First-principles data

With r²SCAN+U, we obtain for cubic K2CrCl6 (Fm-3m, cubic) (remark: the magnetic order is undecided) a maximum on-site magnetic moment of 2.06 μB, a volume magnetization μ0M of 0.10 T and an energy of the lowest non-ferromagnetic order relative to the ferromagnetic state of 2 meV per magnetic atom.
Calculations on cubic K2RhHfO6 (Fm-3m, cubic) with DFT (r2SCAN) yield a density of 5.95 g/cm3, a cohesion energy of 4.99 eV atom⁻¹ and a total DOS at the Fermi energy of 0.106 per eV per atom.
With DFT (r2SCAN), we obtain for rhombohedral ScHfAsTe (R3m, rhombohedral) a bulk elastic modulus of 97 GPa.
With DFT (r2SCAN), we obtain for orthorhombic YAcS3 (Pnma, orthorhombic) a density of 5.57 g/cm3, an energy relative to competing phases of 21 meV/atom and a cohesion energy of 5.78 eV atom⁻¹.
Calculations on monoclinic Tl2AuNbO4 (Cm, monoclinic) with r²SCAN+rVV10 yield a mean atomic volume of 18.3 A^3/atom.
With DFT (PBE), we obtain for orthorhombic Mg2MnAs2 (Ibam, orthorhombic) a density of 4.34 g/cm3, an energy relative to competing phases of 22 meV/atom, a cohesion energy of 3.04 eV atom⁻¹ and a total DOS at the Fermi energy of 0.01 per eV per atom.
With DFT (PBE), we obtain for cubic RuPt3 (Pm-3m, cubic) a density of 18.80 g/cm3, an energy relative to competing phases of 64 meV/atom, a cohesion energy of 5.78 eV atom⁻¹ and a total DOS at the Fermi energy of 1.60 per eV per atom.
With DFT (r2SCAN), we obtain for a (100)-oriented cubic Y3Zn surface (Pm-3m, cubic) a surface energy γ of 0.87 J/m2.
With r²SCAN+U, we obtain for rhombohedral K2Co(SeO3)2 (R-3m, rhombohedral) a maximum on-site magnetic moment of 2.65 μB, a volume magnetization μ0M of 0.00 T and an energy of the lowest non-ferromagnetic order relative to the ferromagnetic state of -5.4 meV per magnetic atom.
Calculations on cubic Tl3NbS4 (I-43m, cubic) with r²SCAN+rVV10 yield a total magnetic moment per atom of 0.00 μB/atom.
Calculations on hexagonal Cs2Pt (P6_3/mmc, hexagonal) with PBE0 yield a mean atomic volume of 39.6 A^3/atom.
With hybrid DFT (HSE06), we obtain for cubic Cs2InGaBr6 (Fm-3m, cubic) a calculated lowest direct bandgap of 2.11 eV.
With r²SCAN+U fit to orders, we obtain for tetragonal YCrO4 (I4_1/amd, tetragonal) (transition: Curie) a mean-field Curie temperature from energy mapping of 60 K, a Curie–Weiss temperature ΘCW from exchange parameters fitted to magnetic orderings of 60 K, a magnon bandwidth from energy mapping of 59 meV and a spin-wave stiffness D from energy mapping of 89 meV Å².
With r²SCAN+rVV10, we obtain for SnMo2O8 (P-3m1) a density of 4.35 g/cm3, an energy relative to competing phases of 61 meV/atom and a cohesion energy of 5.47 eV atom⁻¹.
Calculations on rhombohedral KYTe2 (R-3m, rhombohedral) with hybrid DFT (HSE06) yield a calculated band gap of 2.02 eV.
With r²SCAN+U+rVV10, we obtain for Cs2AgMnCl6 (P4/mmm) a maximum on-site magnetic moment of 4.19 μB, a volume magnetization μ0M of 0.18 T, an abs(P(EF)) of 58 % and an energy of the lowest non-ferromagnetic order relative to the ferromagnetic state of 21 meV per magnetic atom.
Calculations on Ta2CoB2 (P4/mbm) with DFT (PBE) yield a maximum on-site magnetic moment of 1.12 μB, a volume magnetization μ0M of 0.00 T, an abs(P(EF)) of 0.0 % and an energy of the lowest non-ferromagnetic order relative to the ferromagnetic state of -13 meV per magnetic atom.
Calculations on monoclinic Hg3O2 (P2_1/c, monoclinic) with r²SCAN+rVV10 yield a total magnetic moment per atom of 0.00 μB/atom.
Calculations on trigonal Fe3Br2Cl4 (P31m, trigonal) with r²SCAN+rVV10 yield a mean atomic volume of 21.6 A^3/atom.
Experiment gives CoCl2 (rhombohedral, R-3m) an ordered moment of 3.1 μB (for Co, neutron diffraction). Calculations on tetragonal CoCl2 (P4_2/mnm, tetragonal) with DFT (PBE) yield a maximum on-site magnetic moment of 2.40 μB, a volume magnetization μ0M of 0.00 T and an energy of the lowest non-ferromagnetic order relative to the ferromagnetic state of -60 meV per magnetic atom.
Calculations on tetragonal PbIF (P4/nmm, tetragonal) with HSE06 with spin-orbit coupling yield a ΔEg (smallest vertical gap minus band gap, HSE06 with SOC) of 0.00 eV and a decrease in the HSE06 bandgap on including SOC of 0.40 eV.
With r²SCAN+rVV10, we obtain for trigonal Si4BiAs5 (P-3m1, trigonal) a G-modulus of 23 GPa and a Young's modulus of 56 GPa.
With the Hubbard-I limit (on PBEsol, with multiplets scaled to measurement), we obtain for monoclinic Eu(OH)2I (P2_1/m, monoclinic) a valency of the lanthanide ion within Hubbard-I of 3 and a ΔCT (occupied bands → 4f states) of 2.1 eV.
With HSEsol, we obtain for tetragonal K4LiAl5Te10 (I-4, tetragonal) a mean atomic volume of 34.1 A^3/atom.
Calculations on rhombohedral CaNiCo3O8 (R-3m, rhombohedral) with r²SCAN+U yield a density of 4.31 g/cm3 and an energy relative to competing phases of 62 meV/atom.
Calculations on Nb2MnB2 (P4/mbm) with DFT (r2SCAN) yield a total magnetic moment per atom of 0.00 μB/atom.
Calculations on orthorhombic CuFeSe2 (Fmm2, orthorhombic) with DFT (r2SCAN) yield a calculated lowest direct bandgap of 0.77 eV.
With hybrid DFT (HSE06), we obtain for tetragonal CsLiWO4 (I-4, tetragonal) a calculated band gap of 6.30 eV.
Calculations on orthorhombic Rb2AuP (Cmcm, orthorhombic) with DFT (PBE) yield a mean atomic volume of 32.7 A^3/atom.
With HSE06 with spin-orbit coupling, we obtain for orthorhombic RhVO4 (Pmmn, orthorhombic) a ΔEg (smallest vertical gap minus band gap, HSE06 with SOC) of 0.15 eV and a decrease in the HSE06 bandgap on including SOC of -0.01 eV.
Experimentally, ZrSnS3 (Pnma) has a band gap of 1.21 eV (powder, optical measurement). With G0W0 from r²SCAN, we obtain for ZrSnS3 (Pnma) (start: r²SCAN) a minimum direct G0W0 band gap (r2SCAN starting point) of 1.80 eV and an Eg,dir − Eg (G0W0 on r2SCAN) of 0.00 eV.
With DFT (r2SCAN), we obtain for tetragonal Ba2Mn2NiSb4 (P4mm, tetragonal) a density of 6.29 g/cm3, a cohesion energy of 3.53 eV atom⁻¹ and a total DOS at the Fermi energy of 0.305 per eV per atom.